DFT results

compound; space group; system; theory; mean atomic volume [A^3/atom]; experiment
AlBP₂; R3m; at 3 GPa; PBEsol; 15.4; -
Al5As3Sb2; Imm2; +1% biaxial strain in the (001) plane; SCAN; 25.5; -
Pt4CuAgGa2; Cmmm; -; r2SCAN; 14.7; -
Ag2CdGeS2Se2; Fmm2; -; B1WC; 23.8; -
TiAu2Zn; P4/mmm; -; PBEsol; 15.8; -
VMnGa; I4mm; under uniaxial strain of +1.5% in the [001] direction; LDA; 12.0; -
CaCu₄In; F4̄3m; -; PBEsol; 15.2; -
BaAg₂; P6/mmm; -; SevenNet-0 (machine-learned potential); 31.0; BaAg2 (Imma): volume 27.99 Å³/atom (293 K, diffraction)
HfPd6Cd; P4/mmm; -; AM05; 15.5; -
BaHBrCl; Pm; at 1 GPa; HISS+SOC; 26.1; -
Mo2RhS2Se4; P3m1; -; rVV10; 21.1; -
CoIr₃Sb₄TeSe₃; R3; -; PET-OMat-S (machine-learned potential); 20.6; -
YAuAgIn; F4̄3m; -; PET-OMat-S (machine-learned potential); 21.2; -
Pt₂RhCu₅; I4/mmm; -; r2SCAN; 12.8; -
PbCd₄TeSe₄; Cm; -; PET-MAD-S 1.6+D3(BJ) (machine-learned potential); 30.7; -
Hg₃S₂Te; R3m; -; PBEsol; 28.2; -
NaBeSb; P6₃/mmc; -; LDA; 21.8; volume 23.10 Å³/atom (diffraction)
rock-salt NaCl; -; +1.6% biaxial strain parallel to (110); WC; 22.5; unstrained NaCl (Fm-3m): volume 22.43 Å³/atom (diffraction)
Ti₃Ir; Immm; -; HSEsol; 15.1; Ti3Ir (Pm-3n): volume 15.71 Å³/atom (diffraction)
ZrPt₂In; Pmmm; -; HISS; 18.4; -
HfTiAu₂; P4mm; -1.5% biaxial strain parallel to (001); HSE12; 17.8; -
Bi₄P₂Se₃; P3̄m1; -; rVV10; 28.2; -
Hg4SSe3; Pmmm; -; SevenNet-0 (machine-learned potential); 24.1; -
SrRuIrSi₂; I4̄m2; -; AM05; 17.6; -
TaRhPt; P6₃/mmc; -; HSE06; 15.6; -
CdZn2STe2; C222; -; r2SCAN; 24.7; -
CdNSe₃; R3̄; -; rVV10; 22.0; -
MgTlAsCl₆; P312; -; HSE06; 29.6; -
LaAsTe; P4/nmm; -; r2SCAN; 28.6; LaAsTe (Pnma): volume 28.05 Å³/atom (153 K, diffraction)
Ir₄P₄Te₃S; R3; -3% biaxial strain parallel to (0001); HSE06; 16.8; -
In₅GaAs₃PSb₂; P1; -; PBEsol; 28.7; -
Ti₄NbCo₅; P4/mmm; at 4.5 GPa; r2SCAN; 13.3; -